We ran r2SCAN on D0a TaNi3 (010) (no spin) and found that its surface energy σ is 2.50 J/m2. We ran r²SCAN+rVV10 on 1T-GeTe2 (P-3m1) and found that its compression modulus is 27 GPa. We ran DD-r²SCANH with spin-orbit coupling on Cu2CdSiTe2S2 (C2, #5) and found that its calculated band gap Eg is 1.61 eV. We ran HSE06 on Bi6UO12 (R-3, #148) and found that its smallest HSE06 direct gap between the first and second conduction bands near the band edge (up to 5 eV) is 0.18 eV. We ran r²SCAN+D4 on moncheite (PtTe2) and found that its sliding energy barrier is 6.92 meV/Å² and its sliding energy barrier (higher value if there are two interlayer gaps) is 6.92 meV/Å². We ran r2SCAN on Sc5Co2In4 (Pbam) and found that its compression modulus is 83 GPa. In the lab, CuMoO4 (P-1) shows a volume of 11.13 Å³/atom (diffraction). We ran r²SCAN+U on CuMoO4-III (P-1, #2) and found that its average volume per atom is 11.2 Å³/atom. We ran r²SCANh on Ba8Ca8La8Bi7SbO48 (C2/m, #12) and found that its magnetic moment is 0.00 μB/atom. We ran r2SCAN on TaRuPd2 (I4/mmm) and found that its E_form is -0.29 eV per atom. When ordered YMg0.75Zn0.25 (P4/mmm, #123) is calculated with r²SCAN+rVV10, the G-modulus is 29 GPa and the Young's modulus of elasticity is 73 GPa. We ran r²SCAN+rVV10 on Cd4MnIn2Te8 (I-4m2, #119) and found that its mass per unit volume is 5.66 g/cm³, its E_compound − E_competing phases is 13 meV/atom and its E_coh is 2.76 eV per atom. When a Sn-for-Ga substitution in GaAs is calculated with a hydrogen-like model (on r²SCAN's band mass) (remark: a hydrogen-like estimate), the donor energy level below the bottom of the conduction band is 0.01 eV and the depth of the deepest CTL from the closest band edge is 0.01 eV. As measured, Ba2SiO4 (Pnma) has a formation enthalpy of -544.8 kcal/mol, or -3.375 eV/atom. We ran HSE06 on beta-K2SO4-type Ba2SiO4 and found that its E_form is -3.09 eV per atom. When Ti3PtN (R-3c, #167) is calculated with r2SCAN, the E_form is -1.36 eV per atom. We ran r²SCAN+U on MgW2O6 (Pmn21, #31) and found that its compression modulus is 141 GPa. As measured, W5Si3 (I4/mcm) has a density of 14.523 g/cm³ (tetragonal). When tetragonal W5Si3 is calculated with r2SCAN, the mass per unit volume is 14.60 g/cm³, the E_coh is 6.89 eV per atom and the density of states at the Fermi level is 0.46 per eV per atom. We ran r²SCAN+rVV10 on Cu2ZrBr6 (C2/m, #12) and found that its average volume per atom is 27.6 Å³/atom. We ran r2SCAN on Ca5Ti2N6 (C2/c, #15) and found that its magnetic moment is 0.00 μB/atom. We ran the study of a magnetic slab (r²SCAN) on Heusler Co2FeSn (Fm-3m, #225) and found that its calculated band gap of the semiconducting spin channel at the surface is 0.00 eV. When Mg2Ga2O5 (R3m, #160) is calculated with r2SCAN, the magnetic moment is 0.00 μB/atom. When MnP-type ZrTe (Pnma) is calculated with r²SCAN+rVV10, the elongation of the Wulff polyhedron is 1.08, the Wulff shape flatness is 1.01, the area fraction of the dominant facet family in the Wulff shape is 46 %, the area-weighted mean surface energy from the Wulff construction is 1.022 J/m2, the energy of formation for a particle 5 nanometres in size is -0.837 eV per atom and the sphericity of the equilibrium crystal shape is 0.92. When HeLu2Hf2O7 (Fd-3m, #227) is calculated with r2SCAN, the G-modulus is 102 GPa and the Young's modulus of elasticity is 259 GPa. We ran r2SCAN on NdNiSb (100) (F-43m, #216) (no spin) and found that its vacuum work function is 3.35 eV. We ran r2SCAN on the (116) surface of TiGa2 (I41/amd) and found that its surface energy σ is 1.26 J/m2. When AgMg2GaS4 (Pmn21, #31) is calculated with r2SCAN, the STH binding energy is 0.15 eV and the ε_STH − ε_VBM is 0.48 eV. We ran HSE06 on Ba3Sr4O7 (R-3m, #166) and found that its calculated band gap Eg is 4.05 eV. We ran RPBE on Ba2Nb5O9 (001) (P4/mmm, #123) and found that its Ead of C using RPBE is 5.18 eV. When CuIn2S3I (Cm, #8) is calculated with an optimally tuned hybrid (PBE-based), the tuned fraction of short-range exact exchange is 27.8 % and the spread of the WF selected for tuning is 0.62 Å². When Zr4ZnC2 (Cmcm, #63) is calculated with r2SCAN, the E_form is -0.69 eV per atom. We ran r²SCAN+rVV10 on AgMg2GaTe4 (I-42m, #121) and found that its G-modulus is 14 GPa and its Young's modulus of elasticity is 39 GPa. We ran HSE06 on ordered Mg0.8Zn0.2Se (R3m, #160) and found that its calculated minimum direct band gap is 3.01 eV. We ran r2SCAN on Sr2Pt3 (0001) (R-3m, #166) and found that its surface energy σ is 0.48 J/m2.